Simulation summary

DFT-PBE predicts that TiZrO4 [I-4m2, #119] has a volume of 13.1 Å3/atom.
DFT-PBEsol gives CdZnSiO4 [Imma] a volume of 10.7 Å3/atom.
Measurements on BaSnO3 (Pm-3m) find a volume of 13.87 Å³/atom (diffraction). DFT-PBE predicts that cubic BaSnO3 [Pm-3m] has a volume of 14.5 Å3/atom.
DFT-r2SCAN gives Hf2ZrSr3O9 [Cmmm, #65] a volume of 14.0 Å3/atom.
PET-MAD-S 1.6 (machine-learned potential) predicts that AlSc6YN8 [Fm-3m, #225] has a volume of 11.3 Å3/atom.
Stillinger-Weber (force field) predicts that Cd5S3Se2 [I-4m2] has a volume of 25.9 Å3/atom.
Experimentally, SnSe (Fm-3m) has a volume of 27.27 Å³/atom (diffraction). DFT-PBE predicts that rock-salt SnSe [Fm-3m, #225] has a volume of 27.8 Å3/atom.
DFT-PBE gives TiMoWNiGe8 [Pm] a volume of 16.3 Å3/atom.
MACE-MPA-0 (machine-learned potential) gives In3AgNi [P3m1, #156] a volume of 20.6 Å3/atom.
r2SCAN+D3(BJ) predicts that Mg3CdTe4 [Pm, #6] has a volume of 33.6 Å3/atom.
PET-OMAD-S (machine-learned potential) predicts that YTeF [R-3m, #166] has a volume of 23.6 Å3/atom.
As measured, InSb (F-43m) has a volume of 34.12 Å³/atom (diffraction). DFT (LDA) predicts that zinc-blende InSb [F-43m, #216] has a volume of 33.5 Å3/atom.
In experiments on Pb (Fm-3m), the volume is 30.32 Å³/atom (diffraction). DFT-PBE predicts that bcc Pb has a volume of 31.8 Å3/atom.
DFT-PBE gives Pb3Sn2Si3 [Pm, #6] a volume of 32.4 Å3/atom.
MACE-MPA-0 (machine-learned potential) predicts that Ni2SiGe [Pmc21, #26] has a volume of 12.9 Å3/atom.
DFT-r2SCAN predicts that In2AlGa3N6 [P31m, #157] has a volume of 12.5 Å3/atom.